Calculated properties

Task: estimate the DFT-LDA result for LaYAl2O6 in Pmma (Pmma order with 67% unlike pairs) (remark: doubtful).
Answer: harmonic average of the effective mass of holes over crystal directions 1.275 m0

Experiment gives unstrained La4PdO7 (C2/m) a volume of 15.51 Å³/atom (diffraction).
Task: estimate the GGA-PBEsol result for La4PdO7 in C2/m (+0.5% uniaxial strain along [001]).
Answer: average volume per atom 15.1 Å3/atom

Q: What does PET-OMat-S (machine-learned potential) give for Mn₂PbN₃ in Cmcm?
A: The heat of formation is 0.03 eV atom⁻¹.

Task: estimate the r2SCAN+rVV10 result for Mo₂W₂SeTe₇ in Cm ((100)-plane biaxial strain: +2%).
Answer: longest W bond length in the first coordination shell 2.750 angstrom and perpendicular strain ε_⊥ along the (100) normal -1.033 %

Q: What does r2SCAN+D3(BJ) give for C₁₈H₁₄O₂Te₂ in P-1?
A: The crystallographic density D_x is 2.061 g cm⁻³, the mean NN distance is 1.186 angstrom, the unit-cell edge length a is 4.036 angstrom, the lattice parameter b is 10.45 angstrom, the unit-cell edge length c is 10.73 angstrom and the ⟨d_NN⟩ (Te site, 2-fold coordination) is 2.072 angstrom.

Q: What does GFN1-xTB (tight binding) give for GaBi4Se7 in P-3m1 (remark: without LO-TO splitting)?
A: The highest optical phonon frequency at Γ is 226 cm⁻¹.

Q: What does r²SCAN give for SnCo₂Mg in P4/mmm?
A: The average volume per atom is 13.9 Å3/atom.

Task: estimate the GGA-PBEsol result for NbHfCS in P-3m1.
Answer: computed VBM–CBM gap 0.00 eV

Experiment gives NiCo (Fm-3m) an ordered moment of 1.8 μB (for Co, neutron diffraction).
Q: What does DFT-LDA give for NiCo in P-3m1?
A: The mean density of states in a window of roughly ±0.2 eV centred on E_F is 1.044 states/eV per atom, the average Fermi velocity is 2.952 10⁵ m/s, the degree of spin polarisation around E_F is -68.02 % and the largest atomic spin magnetic moment is 1.619 Bohr magnetons.

Q: What does GGA-PBEsol give for Zn₄CdSe₃Te₂ in Cm (+1.6% biaxial strain in (001), no Poisson relaxation)?
A: The computed VBM–CBM gap is 0.63 eV.

Task: estimate the r²SCAN result for Sn₈PtNi₇ in P-3m1 (under uniaxial strain of -2.25% in the [1-100] direction, other dimensions fixed).
Answer: mean density of states in a window of roughly ±0.4 eV centred on E_F 0.429 states/eV per atom, energy relative to the unstrained structure 5.138 meV atom⁻¹ and longitudinal stress in uniaxial tension (+) or compression (−) -4.350 GPa

Q: What does SCAN+rVV10 give for Ga₃PtMg₃Ge₂ in P-62m?
A: The mean density of states in a window of roughly ±0.2 eV centred on E_F is 0.159 states/eV per atom.

Q: What does r²SCAN give for Cu₂LuO₄ in I4₁/a (uniaxial strain ∥ [001]: -1%)?
A: The magnetic moment per atom is 0.14 μB/atom.

Q: What does HSE give for GaInO₃ in P6₁ (uniaxial strain ∥ [0001]: -1%)?
A: The average Poisson strain is 0.397 %.

Q: What does GGA-PBEsol give for CrCoH₆ in R-3?
A: The heat of formation is 0.17 eV atom⁻¹.

Q: What does EAM (force field) give for Au₃FeTi₄ in P4/mmm ((110)-plane biaxial strain: -0.75%)?
A: The energy relative to the unstrained structure is 0.595 meV atom⁻¹ and the avg. in-plane stress (+ = tension) is -0.732 GPa.

Experimentally, Mg3P2 (Pn-3m) has a volume of 20.75 Å³/atom (diffraction).
Q: What does GGA-PBEsol give for Mg₃P₂ (magnesium phosphide) in C2/m?
A: The average volume per atom is 19.7 Å3/atom.

Q: What does r2SCAN+rVV10 give for Sn4SiC3 in P-6m2?
A: The heat of formation is 1.42 eV atom⁻¹.

Task: estimate the DD-r2SCANH result for SnC₂N₂Te₂ in P-1.
Answer: computed VBM–CBM gap 2.55 eV

Q: What does HSE give for Cu₂Ru in P-3m1 (remark: doubtful: it includes the strain energy of another functional's geometry)?
A: The heat of formation is 0.24 eV atom⁻¹.

Task: estimate the ADP (force field) result for Cu₂Ta in Fd-3m (+1.6% biaxial strain in (110), no Poisson relaxation).
Answer: energy relative to the unstrained structure 10.41 meV atom⁻¹ and avg. in-plane stress (+ = tension) 6.590 GPa

Q: What does AM05 give for Pt2Cu2Ga in R-3m?
A: The mean density of states in a window of roughly ±0.2 eV centred on E_F is 0.566 states/eV per atom.

Task: estimate the HSE result for AlNi₃Si₂ in P4/mmm (at 2.5 GPa).
Answer: computed VBM–CBM gap 0.00 eV

Measurements on YZn2 (Imma) find a formation enthalpy of -0.4968 eV/atom (powder, 298 K, zinc vapour pressure by dew point).
Q: What does SCAN give for YZn₂ in Fd-3m (remark: doubtful: it includes the strain energy of another functional's geometry)?
A: The heat of formation is -0.43 eV atom⁻¹.

Task: estimate the r²SCAN result for ilmenite CdSnO3 in R-3 (+2.4% uniaxial strain along [1-100]).
Answer: energy relative to the unstrained structure 4.059 meV atom⁻¹ and longitudinal stress in uniaxial tension (+) or compression (−) 4.182 GPa

Task: estimate the DFT-LDA result for Ca4Se3 in R-3m (+1% biaxial strain in the (11-20) plane).
Answer: mean density of states in a window of roughly ±0.2 eV centred on E_F 0.192 states/eV per atom

Q: What does DFT-LDA give for GeSiC in Ima2 (at 4.5 GPa)?
A: The mean density of states in a window of roughly ±0.2 eV centred on E_F is 0.381 states/eV per atom.

Task: estimate the r2SCANh result for MgAgAlSe3 in Cm (-3% uniaxial strain along [010]).
Answer: computed lowest direct bandgap 1.997 eV

Task: estimate the HSE result for CdMg₃KP₃ in Pmm2.
Answer: computed VBM–CBM gap 1.74 eV

Task: estimate the PET-OMat-S (machine-learned potential) result for CoCuAl3 in I4mm (remark: doubtful: it relaxed to a cell whose proportions differ from the given one's by over 8%).
Answer: bulk elastic modulus 125 GPa

Q: What does GGA-PBEsol give for NiCd₅O₆ in P31m?
A: The average volume per atom is 15.2 Å3/atom.

Q: What does GGA-PBEsol give for AlFe₇ in I4/mmm?
A: The heat of formation is -0.09 eV atom⁻¹.